Simulation summary

Q: What does r²SCAN+rVV10 give for the (0001) facet of Br6KNa2Y (space group R3, #146)?
A: The surface energy is 0.19 J/m².

Q: What does G0W0 with the Wannier-Mott model (from r²SCAN) give for orthorhombic dicalcium germanide (remark: with the binding by the Wannier-Mott model)?
A: The theoretical optical gap by G0W0 and the Bethe-Salpeter equation is 0.94 eV and the energy of the lowest direct exciton by G0W0 and the Bethe-Salpeter equation is 0.94 eV.

Q: What does DFT-r2SCAN give for PTi3 (space group P4_2/n, #86)?
A: The formation energy is -0.93 eV per atom.

Task: estimate the DFT-r2SCAN result for B2KO6Sb (space group Cc, #9).
Answer: formation energy -2.21 eV per atom

Q: What does DFT-r2SCAN give for the (001) facet of ordered Hf0.5Zr1.5Se3 (space group C2/m, #12)?
A: The surface energy is 0.52 J/m².

Q: What does DFT-r2SCAN give for L12 Co3Ti?
A: The volume is 11.5 Å³ per atom.
In the lab, Co3Ti (Pm-3m) shows a volume of 11.38 Å³/atom (diffraction).

Task: estimate the r²SCAN+rVV10 result for the (110) facet of Ho2O4Pd (space group Cmce, #64).
Answer: surface energy 1.87 J/m²

Q: What does a learned potential, quasi-harmonic to first order, on a structure that the potential relaxed and DFT didn't give for zinc gallate spinel?
A: The mean linear thermal expansion at 300 K by a learned potential is 6.2 10⁻⁶/K, the mean linear thermal expansion from 300 to 1000 K by a learned potential is 7.7 10⁻⁶/K, the mean Grüneisen parameter at 300 K by a learned potential is 1.23, the thermal pressure coefficient at 300 K by a learned potential is 3.67 MPa/K, the thermal expansion along a at 300 K by a learned potential is 6.2 10⁻⁶/K and the thermal expansion along b at 300 K by a learned potential is 6.2 10⁻⁶/K.

Q: What does r²SCAN+rVV10 give for the (010) facet of InPO4·H2O (space group P-1, #2)?
A: The surface energy is 0.61 J/m².

Q: What does r²SCAN+rVV10 give for the (010) facet of monocalcium aluminate (CaAl2O4) (space group P2_1/m, #11)?
A: The surface energy is 1.29 J/m².

Q: What does r²SCAN+rVV10 give for AcAgBi2 (space group P4/nmm, #129)?
A: The bulk modulus is 58 GPa.

Task: estimate the r²SCAN+rVV10 result for Au3Na3Sb2 (space group R-3m, #166).
Answer: density 7.65 g/cm³, energy above competing phases 24 meV/atom, cohesive energy 2.94 eV/atom and states at Fermi level 0.02 per eV per atom

Task: estimate the r²SCAN+U result for AlO3V (space group P-1, #2).
Answer: shear modulus 85 GPa and Young's modulus 222 GPa

Task: estimate the derived from r²SCAN and from the RPA on formation and cohesion (on r²SCAN's orbitals) result for O4Pd2Y (space group I4_1/a, #88).
Answer: excess of the RPA's formation energy over the functional's 0.016 eV per atom

Q: What does DFT-r2SCAN give for AlSc5 (space group Cmmm, #65)?
A: The density is 3.03 g/cm³, the energy above competing phases is 56 meV/atom, the cohesive energy is 4.10 eV/atom and the states at Fermi level is 0.54 per eV per atom.

Task: estimate the r²SCAN+U result for nickel tellurite (NiTeO3) (space group Pnma, #62).
Answer: largest atomic moment 1.70 μB, magnetisation 0.00 T and lead of parallel spins over the best other order -24 meV per magnetic atom
In experiments on it, the ordered moment is 1.88 μB (for Ni, along b, 2.5 K, neutron powder diffraction).

Task: estimate the DFT-r2SCAN result for F3NaPb (space group R3c, #161).
Answer: bulk modulus 34 GPa

Q: What does DFT-HSE06 give for chalcopyrite copper gallium telluride?
A: The theoretical least direct gap is 1.32 eV and the theoretical band gap with spin-orbit coupling is 1.07 eV.
In experiments on it, the band gap is 1.24 eV (chalcopyrite) and the band gap is 1.23 eV (chalcopyrite).

Q: What does r²SCAN+rVV10 give for the (0001) facet of AgGaO8Se2 (space group R-3, #148)?
A: The ionization energy is 6.92 eV.

Q: What does diffusion Monte Carlo on cohesion (with LDA's fixed nodes) give for bcc selenium hexafluoride?
A: The cohesive energy by diffusion Monte Carlo is 2.81 eV per atom.

Q: What does DFT-r2SCAN give for Al3Mn (space group Cmcm, #63)?
A: The density is 3.86 g/cm³, the energy above competing phases is 70 meV/atom, the cohesive energy is 3.65 eV/atom and the states at Fermi level is 0.34 per eV per atom.
When Al3Mn (phase not stated) is measured, the density is 3.896 g/cm³ (X-ray).

Q: What does PBEsol+DMFT at 600 K with a fixed double counting, paramagnetic give for Co2Mg3Tb4 (space group P2/m, #10) (remark: 4f levels left out; 4f moments left out)?
A: The paramagnet's gap by DMFT is 0.0 eV, the mass enhancement by DMFT is 1.18, the electronic heat capacity coefficient γ by DMFT, per formula unit is 25.1 mJ/(mol K²), the largest instantaneous local moment along one axis by DMFT is 1.44 μB and the paramagnet's largest lasting local moment along one axis by DMFT is 0.27 μB.

Task: estimate the DFT-r2SCAN result for the (20-21) facet of D019 Co3Pt (space group P6_3/mmc, #194).
Answer: work function 4.84 eV

Q: What does DFT-r2SCAN give for the (100) surface of Co3InN (space group Pm-3m)?
A: The surface energy is 1.35 J/m².